Calculations on a neutral Hf vacancy (site 1 of 3) in Hf3Zr3CN5 in Cm (36-atom cell, from the pure elements) with PBE yield a defect formation energy of 4.7 eV.
With CHGNet 0.3.0 (machine-learned potential), we obtain for a (0 0 1)-oriented surface of orthorhombic Hf2TiN3 in Immm, orthorhombic (4.7 Å film) a surface energy per unit area of 1.4 J m⁻².
With r2SCAN, we obtain for a (11-20)-oriented surface of rhombohedral ordered Ga0.5Al0.5As in R3m, rhombohedral (6.0 Å film) an ionization potential (IP) of 5.5 eV.
Calculations on a (0 1 0)-oriented surface of orthorhombic Ta2O5 in Pmmn, orthorhombic (19.5 Å film) with RPBE yield a calculated minimum direct band gap of 1.750 eV. Experiment gives bulk Ta2O5 (Amm2) a band gap of 4.0 eV (powder, diffuse reflectance).
With r2SCAN, we obtain for a neutral germanium vacancy in tetragonal ordered Ge0.5SiSn0.5C in I-4m2, tetragonal (54-atom cell, from the pure elements) a defect formation energy of -0.1 eV.
Calculations on a neutral H interstitial in NbMoSe4 in P-3m1 (36-atom cell) with GFN1-xTB (tight binding) (remark: doubtful: the cell's symmetry or starting geometry may have kept it from a lower structure) yield an electronic density of states near the Fermi level (within about 0.4 eV) of 0.542 states/eV per atom.
Calculations on TiMoC in I-4m2 with SevenNet-0 (machine-learned potential) yield a volume of 13 A^3/atom.
Calculations on a two-dimensional structure of trigonal WSSe in P-3m1, trigonal (2 layers) with LDA yield an orientationally averaged effective hole mass (harmonic average) of 0.824 m_0.
With PBEsol, we obtain for cubic TbLaCo4 in F-43m, cubic a cell parameter a of 7.048 Å.
With PBEsol, we obtain for a (11-20)-oriented surface of trigonal ordered Si0.5Ge0.5 in P-3m1, trigonal (5.9 Å film, hydrogen-capped) an ionization potential (IP) of 5.1 eV.
Calculations on a (111) slab of CeSn3 (about 8 Å thick, with Y for the outermost Ce) with PBEsol yield a calculated band gap of 0.0 eV.
With SevenNet-l3i5 (machine-learned potential), we obtain for a (1 0 0)-oriented surface of orthorhombic MnVO4 in Cmmm, orthorhombic (9.5 Å film) a surface energy per unit area of 1.0 J m⁻².
Calculations on a neutral fluorine interstitial defect in trigonal HfSnSe4 in P-3m1, trigonal (24-atom cell, from the pure elements) with LDA (remark: doubtful: it includes the strain energy of another functional's geometry) yield a defect formation energy of -2.3 eV.
Calculations on a (1 1 0)-oriented surface of zincblende GdO (5.7 Å film) with PBE (remark: not the ground state) yield an avg. NN distance r_NN of 2.207 Å, a distance between the top and bottom atomic planes of the slab of 3.513 Å and a min. internuclear distance of 2.180 Å.
With GLLB-SC, we obtain for a two-dimensional structure of hexagonal BN in P-6m2, hexagonal (3 layers) a calculated band gap of 7.4 eV. In the lab, BN (P-6m2) shows an optical gap of 5.83 eV (film, 1 layer, UV-vis absorption).
Calculations on the (110) surface of B2 YIr in Pm-3m (9.6 Å film) with r2SCAN yield a calculated band gap of 0.0 eV.
With PBEsol, we obtain for FeCoPd4 in Cm a volume of 14 A^3/atom.
With LDA, we obtain for antimony replacing selenium (site 1 of 4) in orthorhombic NbWMo2Se8 in Pmm2, orthorhombic (1 in 16) an electronic density of states near the Fermi level (within about 0.4 eV) of 0.301 states/eV per atom.
With HSE06@PBE, we obtain for rhombohedral ordered Mg0.5Zn0.5GeO3 in R3, rhombohedral a calculated largest E_g near the Fermi energy of 4.528 eV and a calculated HOMO-LUMO gap of 4.528 eV.
Calculations on tetragonal Ti4V4Mn4FeCo3 in I4mm, tetragonal with PBEsol yield an enthalpy of formation of -0.3 eV/atom.
With WC, we obtain for the (11-20) surface of Ga2AlP3 in P3m1 (3.9 Å film) a calculated band gap of 2.0 eV.
With PW91, we obtain for a neutral titanium vacancy in hexagonal TiMo3N4 in P-6m2, hexagonal (32-atom cell) an electronic density of states near the Fermi level (within about 0.4 eV) of 0.413 states/eV per atom.
With LDA, we obtain for Te substituting for P in Na2Re2AsP in P4mm (under +3% of biaxial strain in the (001) plane, 1 in 4) (remark: doubtful: it includes the strain energy of another functional's geometry) a ΔE_sub of 0.8 eV.
Calculations on a (001) slab of GdN (about 12 Å thick, with Y for the outermost Gd) with LDA yield an avg. NN distance r_NN of 2.343 Å, an out-of-plane distance between the outermost atoms of 9.610 Å and a separation between a replacement atom and the closest atom in the rest of the thin film of 2.323 Å.
With PET-OMat-S+D3(BJ) (machine-learned potential), we obtain for monoclinic Sc5AlN6 in P2/m, monoclinic a G_VRH of 155.6 GPa, a Young's modulus E in the Hill approximation of 375.3 GPa, a ν (Hill average) of 0.206, a longitudinal wave velocity of the polycrystalline aggregate of 9.870 km/s, a polycrystalline shear wave velocity of 6.006 km/s and a θ_D from elastic constants of 894.4 K.
Calculations on orthorhombic SiO2 in Pna21, orthorhombic with HSE06@PBE yield a calculated band gap of 7.5 eV. Experiment gives SiO2 (phase not stated) a band gap of 9.0 eV (indirect).
Calculations on cubic ordered Na3OBr0.5Cl0.5 in Fm-3m, cubic with HSE06@PBE yield a calculated band gap of 3.6 eV.
Calculations on the (11-20) surface of ThHg2 in P63/mmc (9.7 Å film) with PBEsol yield an electronic density of states near the Fermi level (within about 0.4 eV) of 0.948 states/eV per atom.
Calculations on a (1 0 0)-oriented surface of monoclinic YSc4N5 in C2/m, monoclinic (9.4 Å film) with PBE yield an ionization potential (IP) of 3.8 eV.
With PBEsol, we obtain for monoclinic HfSnS4 in Pc, monoclinic a mean bond length at the S site for 3-fold coordination of 2.572 Å.
Calculations on a (1 1 0)-oriented surface of antifluorite Na2Se in Fm-3m, cubic (4.8 Å film) with PET-OMAD-S (machine-learned potential) yield a surface energy per unit area of 0.3 J m⁻².
With PBEsol, we obtain for a (0 1 0)-oriented surface of monoclinic AlBN2 in Cm, monoclinic (4.1 Å film) an electron affinity of 3.6 eV.